Lattice constant c, by material and method

La3Si2 (P4/mbm): calculated: HSEsol 4.416 Å; PBE0 4.489 Å; LDA 4.325 Å; r2SCAN 4.474 Å; LAK 4.558 Å; PBEsol 4.366 Å; PBE 4.443 Å; MS2 4.411 Å | lab: 4.5 Å
SrMg2 (P63/mmc): calculated: LDA 10.01 Å | lab: 10.494 Å (MgZn2 type (C14))
Na3MoO3F3 (R3): calculated: r2SCAN 14.54 Å; PBEsol 14.61 Å; HSE06 14.71 Å | lab: 14.546 Å (diffraction)
K2NiF4-type Ca2GeO4 (I4/mmm): calculated: PBEsol 11.64 Å; HSE06 11.72 Å | lab: 11.88 Å (K2NiF4 type, 298 K, X-ray powder diffraction)
BaIr2B2 (I4/mmm): calculated: r2SCAN 11.45 Å; PBEsol 11.26 Å; PBE 11.47 Å | lab: 11.407 Å
NaBiF6 (R-3): calculated: PBEsol 15.36 Å; r2SCAN 15.37 Å | lab: 15.16 Å (powder XRD)
Dy3CoGaS7 (P63): calculated: PBE 6.172 Å | lab: 6.073 Å (powder XRD)
ZrGeTe (P4/nmm): calculated: PBE+D3(BJ) 8.493 Å; PBE 8.702 Å; PBEsol 8.562 Å | lab: 8.6 Å (diffraction); 8.599 Å (tetragonal ZrSiS-type, single crystal, X-ray diffraction); 8.579 Å (tetragonal ZrSiS-type (PbFCl-type), single crystal, 300 K, single-crystal X-ray diffraction)
Be2Nb3 (P4/mbm): calculated: r2SCAN 3.363 Å | lab: 3.35 Å (D5a); 3.36 Å
Tb3Co11B4 (P6/mmm): calculated: PBE 9.725 Å | lab: 9.828 Å (Ce3Co11B4 type, 298 K); 9.823 Å (Ce3Co11B4 type, 298 K)
calcite-type GaBO3 (R-3c): calculated: r²SCANh 14.16 Å; revPBE+D3 14.31 Å; PBE 14.43 Å; optB86b-vdW 14.25 Å; PBE0 14.23 Å; RPBE 14.63 Å; PBEsol 14.17 Å; LDA 13.97 Å | lab: 14.192 Å (single crystal, 293 K, single-crystal X-ray diffraction); 14.176 Å (single crystal, 100 K, single-crystal X-ray diffraction)
Mo3P (I-42m): calculated: r2SCAN 4.821 Å; PBEsol 4.8 Å; PBE 4.844 Å | lab: 4.827 Å (α-V3S type); 4.825 Å (173 K, diffraction); 4.826 Å (tetragonal alpha-V3S type, 300 K, powder XRD)
huntite-type TmAl3B4O12: calculated: PBEsol 7.211 Å | lab: 7.218 Å (huntite)
Tm3Ni7B2 (P63/mmc): calculated: PBE 14.23 Å | lab: 14.31 Å (298 K); 14.231 Å (298 K)
Cs2IrF6 (P-3m1): calculated: PBEsol 5.027 Å | lab: 5 Å (hexagonal, X-ray powder diffraction); 5.008 Å (296 K, diffraction)
hexagonal OsB: calculated: r2SCAN 2.866 Å | lab: 2.871 Å (experimental value quoted from the source's ref. 10); 2.873 Å